DFT (r2SCAN) gives the (100) surface of BaPd2SnSb (space group P21/m) a work function φ of 3.8 eV. the study of a defect in HSE06 (with r2SCAN+rVV10's lattice and size correction) predicts that interstitial sulfur in In4AsP3 (space group No. 215) has a donor level below the CBM (HSE06) of 0.81 eV and a distance of the deepest charge transition level from the closer band edge, calculated with HSE06 of 0.33 eV. the study of adsorption in HSE06 (starting from r2SCAN+rVV10's structures) predicts that the (10-11) face of Cu2FeSn3S8 (copper iron tin sulfide) (space group No. 166) (slab: large) has an adsorption energy E_ads of H2O calculated with the HSE06 hybrid functional of -0.35 eV. hybrid DFT (HSE06) predicts that Ag2MoO4 (silver molybdenum oxide) (space group No. 227) has a theoretical minimum direct band gap of 3.65 eV, a theoretical density of 6.03 g/cm^3 and an energy relative to competing phases of -33 meV atom⁻¹. Experiment gives it an optical gap of 3.38 eV (the highest of five samples, the lowest being 3.30 eV, at an unstated temperature, by diffuse reflectance, on a powder) and a density of 6.18 g/cm³ (cubic, 298 K). DFT (r2SCAN) gives the (10-12) face of intermetallic W2Al (space group No. 164) a work function φ of 4.4 eV. DFT (r2SCAN) predicts that Mg8Hg3MoS12 (space group P1) has an enthalpy of formation of -1.1 eV/atom. DFT (r2SCAN) predicts that Sr2Sn3O8 (strontium tin oxide) (space group No. 12) has an enthalpy of formation of -2.3 eV/atom. DFT (r2SCAN) gives a dilute Ne solute in Hf2InN (space group P63/mmc) a heat of solution of neon on the nitrogen sublattice of 6.36 eV, an E_sol(Ne_N) at the solubility limit of 6.36 eV and a Ne_N defect relaxation volume ΔV_rel of 15.1 Å^3.